DFT results

Ta₄ZnTlC₂ [P6̄m2] | PET-OMAD-S (machine-learned potential) | mean atomic volume: 15 Å^3/atom
TiFe2Cd [P4/mmm] | rVV10 (remark: doubtful) | mean atomic volume: 14 Å^3/atom
Zr₃Ni₃Ge₂Si [P6̄2m] | HSE06 | mean atomic volume: 15 Å^3/atom
zinc metasilicate (ZnSiO₃) [Ibam], +1% strain applied along the [001] axis | PET-OMat-S (machine-learned potential) | mean atomic volume: 14 Å^3/atom [measured: unstrained ZnSiO3 (C2/c): volume = 11.05 Å³/atom (diffraction)]
ordered K₁.₅Rb₁.₅H₂Br [C2] | vdW-DF2 | mean atomic volume: 31 Å^3/atom
NaLiSnTeO₆ [R3] | r2SCAN | mean atomic volume: 12 Å^3/atom
Pb₄Sb₆S₁₃ [P1], 0.5 GPa | r²SCAN+rVV10 | mean atomic volume: 24 Å^3/atom [measured: Pb4Sb6S13 (P1) at ambient pressure: volume = 25.01 Å³/atom (diffraction)]
BiSbTe₂Se₂ [Cm], 1 GPa | PBEsol (remark: doubtful: the cells may differ in a second way, such as a distortion that only some of them made, so their differences needn't come from the stated change) | mean atomic volume: 30 Å^3/atom
GeSi13 [Cm] | PBEsol | mean atomic volume: 20 Å^3/atom
Sr₂Sc₂O₅ [C2/m] | MACE-MPA-0 (machine-learned potential) | mean atomic volume: 15 Å^3/atom
Sc2Te3 [Fddd], at 0.5 GPa | PET-OMAD-S (machine-learned potential) | mean atomic volume: 28 Å^3/atom [measured: Sc2Te3 (Fddd) at ambient pressure: volume = 29.41 Å³/atom (298 K, diffraction)]
CClF3 [Cmc21], at 4.5 GPa | MACE-MPA-0+D3(BJ) (machine-learned potential) | mean atomic volume: 13 Å^3/atom
indium niobate (InNbO₄) [P2/c], +0.5% strain applied along the [010] axis | PET-OMat-S (machine-learned potential) | mean atomic volume: 13 Å^3/atom [measured: unstrained InNbO4 (P2/c): volume = 11.96 Å³/atom (diffraction)]
C6H6N4O2 [P-1], +1.5% biaxial strain in the (001) plane | PET-OMAD-S+D3(BJ) (machine-learned potential) | mean atomic volume: 9 Å^3/atom [measured: unstrained C6H6N4O2 (P-1): volume = 9.31 Å³/atom (153 K, diffraction)]
HfN [P63/mmc], -1.5% uniaxial strain along [0001] | PET-OMAD-S (machine-learned potential) | mean atomic volume: 11 Å^3/atom [measured: unstrained HfN (Fm-3m): volume = 11.53 Å³/atom (diffraction)]
BaPdRuGe₂ [I4̄m2] | MACE-MPA-0 (machine-learned potential) | mean atomic volume: 22 Å^3/atom
Ta₃In₂ [R3̄m], 2 GPa | CHGNet 0.3.0 (machine-learned potential) | mean atomic volume: 19 Å^3/atom
CSi₅ [C222], (010) biaxial strain, ε = +1.5% | Tersoff (force field) | mean atomic volume: 16 Å^3/atom
C₄O₂Se₄ [P2₁/c], 6 GPa | LDA | mean atomic volume: 14 Å^3/atom
BiGaSe₂Te [R3m], 8 GPa | r²SCAN+D3(BJ) | mean atomic volume: 23 Å^3/atom
C2H8INOGe [P-1], at 4.5 GPa | PET-OMat-S+D3(BJ) (machine-learned potential) | mean atomic volume: 10 Å^3/atom
Cu₇Ag [P6̄m2], (101̄0) biaxial strain, ε = +1.5% | MACE-MPA-0 (machine-learned potential) | mean atomic volume: 13 Å^3/atom
ordered Ga₀.₃₇₅Al₀.₆₂₅As [Cm], +2.25% strain applied along the [001] axis | PBEsol | mean atomic volume: 23 Å^3/atom
TiCo₂CuAlGa [Amm2] | PBEsol | mean atomic volume: 12 Å^3/atom
manganese distannide (MnSn₂) [P4/mmm] | r2SCAN (remark: not the ground state; doubtful) | mean atomic volume: 24 Å^3/atom [measured: MnSn2 (I4/mcm): volume = 19.94 Å³/atom (157 K, diffraction)]
Ti3NbCoAl5 [P4mm], -3% uniaxial strain along [001] | r2SCAN | mean atomic volume: 15 Å^3/atom
C₄H₈N₂O₂Se [P1̄] | rVV10 | mean atomic volume: 10 Å^3/atom
Mn₂Fe₂Ni₃ [R3m], 15 GPa | MEAM (force field) | mean atomic volume: 11 Å^3/atom
B₁₃P₂ [R3̄m] | LDA | mean atomic volume: 9 Å^3/atom
VNi [P4/nmm] | PBEsol | mean atomic volume: 12 Å^3/atom
Sc2InSe [R3m] | PBEsol | mean atomic volume: 22 Å^3/atom
CsTlCu2I4 [I222] | PET-MAD-S 1.6+D3(BJ) (machine-learned potential) | mean atomic volume: 39 Å^3/atom